Calculated properties

Q: What does PET-OMAD-S (machine-learned potential) give for Hf2ZrC2N (I4mm)?
A: The bulk modulus B0 is 234 GPa.

Q: What does PBE give for cubic Na3LiH4 (Pm-3m)?
A: The bulk modulus B0 is 25 GPa.

Task: estimate the PET-OMAD-S (machine-learned potential) result for C15 YRh2.
Answer: bulk modulus B0 162 GPa

Task: estimate the PET-OMAD-S (machine-learned potential) result for cubic Ti3Sb.
Answer: bulk modulus B0 111 GPa

Task: estimate the PET-OMAD-S (machine-learned potential) result for ScNi2Ga (Fm-3m).
Answer: bulk modulus B0 138 GPa

Q: What does r2SCAN give for cubic Hf (Fm-3m)?
A: The bulk modulus B0 is 103 GPa.
Experiment gives Hf (P63/mmc) a bulk modulus of 109 GPa (300 K).

Task: estimate the PET-OMat-S (machine-learned potential) result for B2NP (P3m1).
Answer: bulk modulus B0 209 GPa

Task: estimate the PBEsol result for tetragonal Ge2SiC (P-4m2) ((001) plane strained biaxially by +3%).
Answer: bulk modulus B0 93 GPa

Task: estimate the MACE-MPA-0 (machine-learned potential) result for cubic AgLa (Pm-3m).
Answer: bulk modulus B0 48 GPa
As measured, it has a bulk modulus of 48.9 GPa (270 K, from measured elastic constants).

Q: What does MACE-MPA-0 (machine-learned potential) give for rhombohedral CaCSe3 (R-3c) (remark: doubtful: it relaxed to a cell whose proportions differ from the given one's by over 8%)?
A: The bulk modulus B0 is 26 GPa.

Q: What does PET-OMAD-S (machine-learned potential) give for tetragonal TaHfN (P4/nmm)?
A: The bulk modulus B0 is 180 GPa.

Task: estimate the PET-OMat-S (machine-learned potential) result for tetragonal TiMoN (I41md).
Answer: bulk modulus B0 203 GPa

Task: estimate the MACE-MPA-0 (machine-learned potential) result for trigonal TiRu3Al2 (P-3m1).
Answer: bulk modulus B0 206 GPa

Task: estimate the PBEsol result for ilmenite-type MgGeO3 (R-3) (pressure: 12 GPa).
Answer: bulk modulus B0 231 GPa
Experiment gives MgGeO3 (ilmenite structure, R-3) a bulk modulus of 187 GPa (isothermal, pressure derivative assumed 4, static compression).

Task: estimate the PBEsol result for cubic antiperovskite Ca3NSb.
Answer: bulk modulus B0 62 GPa

Task: estimate the PBE result for trigonal ScGaN2 (P3m1).
Answer: bulk modulus B0 151 GPa

Q: What does PBEsol give for delafossite CuAlO2 (R-3m) (at 6 GPa)?
A: The bulk modulus B0 is 207 GPa.
As measured, CuAlO2 (R-3m) has a bulk modulus of 200 GPa (high-pressure X-ray diffraction).

Task: estimate the PET-MAD-S 1.6 (machine-learned potential) result for tetragonal TiRuAgGa (I-4m2).
Answer: bulk modulus B0 162 GPa

Task: estimate the PET-OMAD-S (machine-learned potential) result for tetragonal HfZrSi2O8 (I-4m2).
Answer: bulk modulus B0 218 GPa

Task: estimate the PET-OMAD-S (machine-learned potential) result for FeSi-type RuSi (P213).
Answer: bulk modulus B0 203 GPa

Q: What does PBEsol give for rock-salt ScAs (Fm-3m)?
A: The bulk modulus B0 is 93 GPa.

Task: estimate the PBEsol result for hexagonal MoSb (P-6m2).
Answer: bulk modulus B0 156 GPa

Task: estimate the PET-OMAD-S (machine-learned potential) result for monoclinic TaSb2 (C2/m).
Answer: bulk modulus B0 108 GPa
Experimentally, TaSb2 (C2/m) has a bulk modulus of 131.2 GPa (monoclinic, third-order Birch-Murnaghan fit, high-pressure synchrotron XRD).

Q: What does PBEsol give for orthorhombic Ti2NbVN4 (Cmmm)?
A: The bulk modulus B0 is 317 GPa.

Q: What does PBEsol give for cubic BAs?
A: The bulk modulus B0 is 141 GPa.
Measurements on it find a bulk modulus of 142 GPa (cubic, single crystal).

Task: estimate the PBE result for cubic TaNb3C4 (Pm-3m).
Answer: bulk modulus B0 308 GPa

Task: estimate the MACE-MPA-0 (machine-learned potential) result for tetragonal Pt2GeSi (P4mm).
Answer: bulk modulus B0 179 GPa

Task: estimate the PBEsol result for TiAgIr2 (P4/mmm).
Answer: bulk modulus B0 253 GPa

Task: estimate the PET-OMAD-S (machine-learned potential) result for cubic Mg3CdAg4 (Im-3m).
Answer: bulk modulus B0 73 GPa

Task: estimate the PBEsol result for NbPd2 (Immm).
Answer: bulk modulus B0 223 GPa

Q: What does PET-OMAD-S (machine-learned potential) give for orthorhombic SiC (Imm2)?
A: The bulk modulus B0 is 183 GPa.
Experiment gives SiC (B3, F-43m) a bulk modulus of 211 GPa (derived from elastic constants).

Q: What does MACE-MPA-0 (machine-learned potential) give for hexagonal Ti2InGe (P63/mmc)?
A: The bulk modulus B0 is 97 GPa.